r2SCAN meta-GGA run on HfC2 in P6/mmm (remark: doubtful) finished: D_calc = 11.58 g/cm³
r2SCAN+rVV10 run on GaGe2SbSe5 in P3m1 finished: D_calc = 5.624 g/cm³, average nearest-neighbor distance = 2.635 angstrom, unit-cell edge length a = 3.837 angstrom, length of lattice vector c = 16.95 angstrom, average of the 6 shortest interatomic distances from the Ga site = 2.661 angstrom
DFT (PBEsol) run on V4RhAu3 in I4/mmm finished: D_calc = 12.97 g/cm³, average nearest-neighbor distance = 2.693 angstrom, unit-cell edge length a = 5.387 angstrom, length of lattice vector c = 7.921 angstrom, average of the 12 shortest interatomic distances from the V site = 2.729 angstrom
r2SCAN meta-GGA run on Ge2Te5 in C2/m finished: D_calc = 5.565 g/cm³, average nearest-neighbor distance = 2.741 angstrom, unit-cell edge length a = 14.04 angstrom, lattice constant b = 4.172 angstrom, length of lattice vector c = 9.888 angstrom, angle between the a and c axes of the conventional cell = 126.2 degrees
r2SCAN meta-GGA run on Sc2TiInN in P4/mmm finished: D_calc = 5.299 g/cm³, average nearest-neighbor distance = 2.345 angstrom, average distance d_avg from Ti to the 2 nearest atoms = 2.100 angstrom, average distance d_avg from Sc to the 2 nearest atoms = 2.230 angstrom
r2SCAN meta-GGA run on CaAg3Al2 in Cmmm finished: D_calc = 5.924 g/cm³, average nearest-neighbor distance = 2.774 angstrom, unit-cell edge length a = 5.357 angstrom, lattice constant b = 9.719 angstrom, length of lattice vector c = 4.497 angstrom, average of the 8 shortest interatomic distances from the Al site = 2.715 angstrom
r2SCAN meta-GGA run on PtPd in P6_3/mmc finished: D_calc = 16.60 g/cm³, average nearest-neighbor distance = 2.757 angstrom, unit-cell edge length a = 2.757 angstrom, length of lattice vector c = 9.166 angstrom, average of the 12 shortest interatomic distances from the Pd site = 2.774 angstrom
r2SCAN meta-GGA run on Sc3Pd2Ni in P4/mmm finished: D_calc = 6.574 g/cm³, average nearest-neighbor distance = 2.791 angstrom, unit-cell edge length a = 3.221 angstrom, length of lattice vector c = 9.894 angstrom, average of the 8 shortest interatomic distances from the Ni site = 2.749 angstrom
r2SCAN meta-GGA run on NiRhSi4 in P4/mmm finished: D_calc = 5.440 g/cm³, average nearest-neighbor distance = 2.360 angstrom, average distance d_avg from Ni to the 8 nearest atoms = 2.347 angstrom, average distance d_avg from Rh to the 8 nearest atoms = 2.426 angstrom
DFT (PBEsol) run on Ba2LuZrO6 in C2/m finished: D_calc = 7.031 g/cm³, average nearest-neighbor distance = 2.217 angstrom, unit-cell edge length a = 10.33 angstrom, lattice constant b = 5.956 angstrom, length of lattice vector c = 6.001 angstrom, angle between the a and c axes of the conventional cell = 125.5 degrees
r2SCAN meta-GGA run on Mg2Sc3TiC2Sn2 in Fmmm finished: D_calc = 4.697 g/cm³, average nearest-neighbor distance = 2.376 angstrom, unit-cell edge length a = 8.740 angstrom, lattice constant b = 8.816 angstrom, length of lattice vector c = 9.045 angstrom, average distance d_avg from Sc to the 2 nearest atoms = 2.270 angstrom
DFT (PBEsol) run on ScHfAuZn in P4mm finished: D_calc = 11.07 g/cm³, average nearest-neighbor distance = 2.858 angstrom, unit-cell edge length a = 3.343 angstrom, length of lattice vector c = 6.516 angstrom, average of the 8 shortest interatomic distances from the Au site = 2.893 angstrom
r2SCAN meta-GGA run on BeTe in P4_2/mnm finished: D_calc = 4.774 g/cm³, average nearest-neighbor distance = 2.428 angstrom, unit-cell edge length a = 6.883 angstrom, length of lattice vector c = 4.012 angstrom, average of the 4 shortest interatomic distances from the Te site = 2.453 angstrom; vs observed: BeTe (zincblende, F-43m): density = 5.09 g/cm³ (calculated (X-ray) density)
r2SCAN meta-GGA run on RbCdBiF6 in P312 finished: D_calc = 4.657 g/cm³, average nearest-neighbor distance = 2.314 angstrom, unit-cell edge length a = 6.134 angstrom, average of the 6 shortest interatomic distances from the Cd site = 2.243 angstrom
r2SCAN+D3(BJ) run on SnCl3 in C2/m, at p = 2 GPa (remark: doubtful: the cells may differ in a second way, such as a distortion that only some of them made, so their differences needn't come from the stated change) finished: D_calc = 3.354 g/cm³, average nearest-neighbor distance = 2.307 angstrom, minimum first-shell distance around Cl = 2.303 angstrom, maximum distance from Cl to its first-shell neighbors = 2.310 angstrom, (V − V_0)/V_0 = -18.81 %
r2SCAN+D3(BJ) run on AsSI in C2/m finished: D_calc = 4.665 g/cm³, average nearest-neighbor distance = 2.488 angstrom, unit-cell edge length a = 13.05 angstrom, lattice constant b = 3.853 angstrom, length of lattice vector c = 8.683 angstrom, angle between the a and c axes of the conventional cell = 130.3 degrees
HSE06 hybrid DFT run on spinel Ge3N4, uniaxially strained by -1% along [001] finished: D_calc = 6.648 g/cm³, average nearest-neighbor distance = 1.909 angstrom, minimum first-shell distance around Ge = 1.885 angstrom, maximum distance from Ge to its first-shell neighbors = 1.987 angstrom, mean lateral strain ε_lat = 0.305 %; vs observed: unstrained Ge3N4 (γ, spinel, Fd-3m): density = 6.57 g/cm³
r2SCAN+D3(BJ) run on V2Se5 in P2_1/m finished: D_calc = 5.140 g/cm³, average nearest-neighbor distance = 2.366 angstrom, unit-cell edge length a = 7.736 angstrom, lattice constant b = 4.854 angstrom, length of lattice vector c = 8.570 angstrom, angle between the a and c axes of the conventional cell = 94.19 degrees
r2SCAN meta-GGA run on Hf6MoWCo4 in I4/mmm finished: D_calc = 13.41 g/cm³, average nearest-neighbor distance = 2.751 angstrom, unit-cell edge length a = 4.540 angstrom, length of lattice vector c = 19.05 angstrom, d_avg (Hf site to first-shell neighbours) = 2.747 angstrom
HSE06 hybrid DFT run on Mg5CdS6 in Cm finished: D_calc = 2.550 g/cm³, average nearest-neighbor distance = 2.456 angstrom, unit-cell edge length a = 6.978 angstrom, lattice constant b = 12.09 angstrom, length of lattice vector c = 6.979 angstrom, angle between the a and c axes of the conventional cell = 109.5 degrees
r2SCAN meta-GGA run on Ir2Au in Fd-3m finished: D_calc = 19.53 g/cm³, average nearest-neighbor distance = 2.744 angstrom, unit-cell edge length a = 7.340 angstrom, average of the 6 shortest interatomic distances from the Ir site = 2.595 angstrom
r2SCAN meta-GGA run on In2AlP2Sb in Cm finished: D_calc = 4.590 g/cm³, average nearest-neighbor distance = 2.494 angstrom, unit-cell edge length a = 13.99 angstrom, lattice constant b = 4.203 angstrom, length of lattice vector c = 5.966 angstrom, angle between the a and c axes of the conventional cell = 114.7 degrees
HSE06 hybrid DFT run on CdZrGeO5 in C2/c finished: D_calc = 5.146 g/cm³, average nearest-neighbor distance = 1.869 angstrom, unit-cell edge length a = 7.676 angstrom, lattice constant b = 8.779 angstrom, length of lattice vector c = 7.716 angstrom, angle between the a and c axes of the conventional cell = 117.8 degrees
DFT (PBEsol) run on ilmenite ZnSnO3 finished: D_calc = 6.729 g/cm³, average nearest-neighbor distance = 2.033 angstrom, unit-cell edge length a = 5.315 angstrom, length of lattice vector c = 14.04 angstrom, average of the 6 shortest interatomic distances from the Sn site = 2.089 angstrom; vs observed: a = 5.284, c = 14.091 Å (powder, X-ray diffraction)
DFT (PBEsol) run on In2GeTe4 in C2/m finished: D_calc = 6.494 g/cm³, average nearest-neighbor distance = 2.920 angstrom, unit-cell edge length a = 14.71 angstrom, lattice constant b = 4.274 angstrom, length of lattice vector c = 7.254 angstrom, angle between the a and c axes of the conventional cell = 114.3 degrees
r2SCAN meta-GGA run on BeSe in P4_2/mnm finished: D_calc = 4.045 g/cm³, average nearest-neighbor distance = 2.215 angstrom, unit-cell edge length a = 6.275 angstrom, length of lattice vector c = 3.669 angstrom, average of the 4 shortest interatomic distances from the Se site = 2.239 angstrom; vs observed: BeSe (sphalerite, F-43m): density = 4.315 g/cm³
r2SCAN meta-GGA run on ZnCuSb2 in Amm2 finished: D_calc = 6.971 g/cm³, average nearest-neighbor distance = 2.616 angstrom, unit-cell edge length a = 4.451 angstrom, lattice constant b = 5.142 angstrom, length of lattice vector c = 7.753 angstrom, average of the 7 shortest interatomic distances from the Zn site = 2.696 angstrom
r2SCAN meta-GGA run on In2B4N3P3 in C222 finished: D_calc = 4.786 g/cm³, average nearest-neighbor distance = 1.813 angstrom, unit-cell edge length a = 4.544 angstrom, lattice constant b = 15.01 angstrom, length of lattice vector c = 4.150 angstrom, average of the 2 shortest interatomic distances from the In site = 2.440 angstrom
r2SCAN meta-GGA run on Ti2MoNi in Fm-3m finished: D_calc = 7.235 g/cm³, average nearest-neighbor distance = 2.652 angstrom, unit-cell edge length a = 6.126 angstrom, average of the 8 shortest interatomic distances from the Ni site = 2.652 angstrom
DFT (PBEsol) run on LiOsCl6 in P-1 finished: D_calc = 3.926 g/cm³, average nearest-neighbor distance = 2.326 angstrom, unit-cell edge length a = 6.028 angstrom, lattice constant b = 6.048 angstrom, length of lattice vector c = 6.478 angstrom, average of the 6 shortest interatomic distances from the Os site = 2.296 angstrom
r2SCAN meta-GGA run on NaMgP in P4/nmm finished: D_calc = 2.049 g/cm³, average nearest-neighbor distance = 2.690 angstrom, unit-cell edge length a = 4.292 angstrom, length of lattice vector c = 6.887 angstrom, average distance d_avg from P to the 9 nearest atoms = 2.906 angstrom
HSE06 hybrid DFT run on Li3NbV2Co3Al3 in Imm2 finished: D_calc = 5.484 g/cm³, average nearest-neighbor distance = 2.452 angstrom, unit-cell edge length a = 4.074 angstrom, lattice constant b = 12.21 angstrom, length of lattice vector c = 5.764 angstrom, average distance d_avg from Nb to the 8 nearest atoms = 2.536 angstrom